DFT results

We ran DFT (PBEsol) on gamma-titanium aluminide (space group P4/mmm, #123) and found that its ρλ perpendicular to the c-axis is 8.034 10⁻¹⁶ Ω m² and its ρ × λ parallel to the c axis is 10.34 10⁻¹⁶ Ω m².

When CaCN2 (space group R-3m) (+3% uniaxial strain along [0001]) is calculated with DFT (PBEsol), the unit cell dimension a is 3.612 Å, the cell length c is 15.22 Å, the density is 2.320 g/cm^3, the mean distance to the closest neighbouring atom is 1.542 Å, the shortest center-to-vertex distance in the Ca coordination polyhedron is 2.457 Å and the d_max from Ca to its first coordination shell is 2.457 Å. In experiments on unstrained CaCN2 (R-3m), a = 3.701, c = 14.714 Å (diffraction). In experiments on unstrained CaCN2 (hexagonal, R-3m), the density is 2.29 g/cm³ (298 K).